Crystal, Symmetry, System, Method, Remark, Result, measured
TiHf2N3(001), Immm, d_slab = 4.7 Å, DFT-PBEsol, -, D(E) averaged from about 0.2 eV below to about 0.2 eV above E_F 0.723 states/eV per atom, -
AlInTe3, Cm, "two-dimensional (2D) nanosheet, 2L", DFT (LDA), -, D(E) averaged from about 0.2 eV below to about 0.2 eV above E_F 0.177 states/eV per atom, -
Ca2P(10-11), R-3m, d_slab = 7.1 Å, DFT-r2SCAN, -, D(E) averaged from about 0.2 eV below to about 0.2 eV above E_F 0.389 states/eV per atom, -
MnGe, P213, -, RPBE, -, D(E) averaged from about 0.2 eV below to about 0.2 eV above E_F 0.921 states/eV per atom; spin polarization ratio near the Fermi energy -1.40 %; maximum local spin moment 1.389 Bohr magnetons, "ordered moment = 1.81 μB (B20, for Mn, neutron powder diffraction)"
4Hb-TaSe2, -, "two-dimensional (2D) nanosheet, 5L", DFT (LDA), -, D(E) averaged from about 0.2 eV below to about 0.2 eV above E_F 0.582 states/eV per atom, -
AlCu(11-20), R-3m, d_slab = 8.2 Å, DFT-r2SCAN, doubtful, D(E) averaged from about 0.2 eV below to about 0.2 eV above E_F 0.459 states/eV per atom, -
RhIrO4, Cmmm, -, revPBE, -, D(E) averaged from about 0.2 eV below to about 0.2 eV above E_F 0.549 states/eV per atom, -
CoRh(11-20), P-6m2, d_slab = 4.0 Å, DFT-PBE, -, D(E) averaged from about 0.2 eV below to about 0.2 eV above E_F 1.331 states/eV per atom; spin polarization ratio near the Fermi energy -26.38 %; maximum local spin moment 2.087 Bohr magnetons, -
CoFeAs2(100), Pmn21, d_slab = 10.2 Å, DFT-PBEsol, doubtful, D(E) averaged from about 0.2 eV below to about 0.2 eV above E_F 0.898 states/eV per atom, -
D019 AlZr3, -, -, WC, -, D(E) averaged from about 0.2 eV below to about 0.2 eV above E_F 0.844 states/eV per atom, -
ordered Hf0.25Ti0.75, P4/mmm, -, DFT (LDA), -, D(E) averaged from about 0.2 eV below to about 0.2 eV above E_F 1.808 states/eV per atom, -
khatyrkite (CuAl2), -, "(101) slab, d_slab = 3.8 Å", DFT (LDA), -, D(E) averaged from about 0.2 eV below to about 0.2 eV above E_F 0.503 states/eV per atom, -
PdTiSi2(010), P21/m, d_slab = 7.0 Å, WC, -, D(E) averaged from about 0.2 eV below to about 0.2 eV above E_F 0.601 states/eV per atom, -
Cr2Hf(10-10), P63/mmc, d_slab = 8.6 Å, DFT-PBEsol, -, D(E) averaged from about 0.2 eV below to about 0.2 eV above E_F 1.194 states/eV per atom, -
Co2SrAs2, I4/mmm, -, DFT-PBE, -, D(E) averaged from about 0.2 eV below to about 0.2 eV above E_F 0.671 states/eV per atom; spin polarization ratio near the Fermi energy 27.50 %; maximum local spin moment 0.498 Bohr magnetons, -
AgCuNiSn, Pmn21, "(100) surface, 4.5 Å film", DFT-PBE, doubtful, D(E) averaged from about 0.2 eV below to about 0.2 eV above E_F 0.648 states/eV per atom, -
Ni2Co(100), C2/m, d_slab = 12.0 Å, DFT-PBEsol, -, D(E) averaged from about 0.2 eV below to about 0.2 eV above E_F 1.366 states/eV per atom; spin polarization ratio near the Fermi energy -76.10 %; maximum local spin moment 1.787 Bohr magnetons, -
CuSe(110), F-43m, d_slab = 9.6 Å, DFT-PBEsol, -, D(E) averaged from about 0.2 eV below to about 0.2 eV above E_F 0.765 states/eV per atom, -
TiZr2N3, I4/mmm, -, DFT-PBE, -, D(E) averaged from about 0.2 eV below to about 0.2 eV above E_F 0.377 states/eV per atom, -
NbSSe, P63mc, "sheet, 4 layers", MS2, -, D(E) averaged from about 0.2 eV below to about 0.2 eV above E_F 0.878 states/eV per atom, -
L12 Ir3Ta(111), Pm-3m, d_slab = 6.8 Å, DFT-r2SCAN, -, D(E) averaged from about 0.2 eV below to about 0.2 eV above E_F 0.813 states/eV per atom, -
BeFeCoSi, F-43m, "(110) surface, 7.5 Å film", DFT-PBEsol, doubtful, D(E) averaged from about 0.2 eV below to about 0.2 eV above E_F 0.849 states/eV per atom, -
Ru(0001), -, d_slab = 10.7 Å, DFT-PBE, -, D(E) averaged from about 0.2 eV below to about 0.2 eV above E_F 1.194 states/eV per atom, -
Tl2Ba(10-10), P63/mmc, d_slab = 18.2 Å, DFT-PBEsol, -, D(E) averaged from about 0.2 eV below to about 0.2 eV above E_F 0.685 states/eV per atom, -
β-ZrSi, Cmcm, "(010) surface, 14.8 Å film", DFT (LDA), -, D(E) averaged from about 0.2 eV below to about 0.2 eV above E_F 0.696 states/eV per atom, -
Hf3S3Te2Se, P31m, -, DFT-PBE, doubtful, D(E) averaged from about 0.2 eV below to about 0.2 eV above E_F 0.093 states/eV per atom, -
B2 AlCo(110), -, d_slab = 5.9 Å, WC, -, D(E) averaged from about 0.2 eV below to about 0.2 eV above E_F 0.809 states/eV per atom, -
Ta2HfC3(010), Immm, d_slab = 9.0 Å, optB88-vdW, -, D(E) averaged from about 0.2 eV below to about 0.2 eV above E_F 0.188 states/eV per atom, -
purple plague (AuAl2), Fm-3m, "(111) surface, 6.9 Å film", WC, -, D(E) averaged from about 0.2 eV below to about 0.2 eV above E_F 0.580 states/eV per atom, -
Nb2AsP, Imm2, "(010) surface, 5.1 Å film", DFT-PBEsol, -, D(E) averaged from about 0.2 eV below to about 0.2 eV above E_F 0.906 states/eV per atom, -
L10 CuNi(110), -, d_slab = 13.8 Å, DFT-r2SCAN, doubtful, D(E) averaged from about 0.2 eV below to about 0.2 eV above E_F 1.157 states/eV per atom, -
BiAlCo2(001), P21, d_slab = 15.0 Å, DFT-PBEsol, -, D(E) averaged from about 0.2 eV below to about 0.2 eV above E_F 1.491 states/eV per atom, -